Simulation summary

HSE06 hybrid DFT run on tetragonal TaAu2 (space group I4/mmm) finished: volume = 17 Å³/atom
OFR2 run on rhombohedral NaLuTe2 (space group R-3m) finished: volume = 29 Å³/atom
MACE-MPA-0 (machine-learned potential) run on γ-CsPbI3 (space group Pnma), under biaxial strain of +0.5% in the (001) plane finished: volume = 49 Å³/atom; vs measured: unstrained CsPbI3 (Pnma): volume = 47.46 Å³/atom (295 K, diffraction)
SCAN+rVV10 run on PbB2HfSe6 (space group R-3) finished: volume = 25 Å³/atom
HSE06 hybrid DFT run on Li2HfO3 (space group C2/m) finished: volume = 10 Å³/atom
rVV10 run on trigonal ZrVI6 (space group P-31m), at a pressure of 8 GPa (remark: not the ground state) finished: volume = 29 Å³/atom
MACE-MPA-0+D3(BJ) (machine-learned potential) run on monoclinic BaSrY2Se6 (space group Cm) (remark: doubtful: it relaxed to a cell whose proportions differ from the given one's by over 8%) finished: volume = 31 Å³/atom
r2SCAN meta-GGA run on cubic Mg4LaY (space group F-43m), under biaxial strain of -1.5% in the (110) plane finished: volume = 27 Å³/atom
DFT (PBEsol) run on orthorhombic Pd4Ag4AlGa (space group Cmmm) finished: volume = 15 Å³/atom
PET-OMAD-S (machine-learned potential) run on rock-salt VC (space group Fm-3m) finished: volume = 9 Å³/atom; vs measured: volume = 9.14 Å³/atom (diffraction)
DFT (PBEsol) run on rock-salt GaTe (space group Fm-3m) finished: volume = 24 Å³/atom; vs measured: GaTe (C2/m): volume = 29.94 Å³/atom (diffraction)
HSE12s+SOC run on tetragonal MoZn2Ga (space group P4/mmm) finished: volume = 14 Å³/atom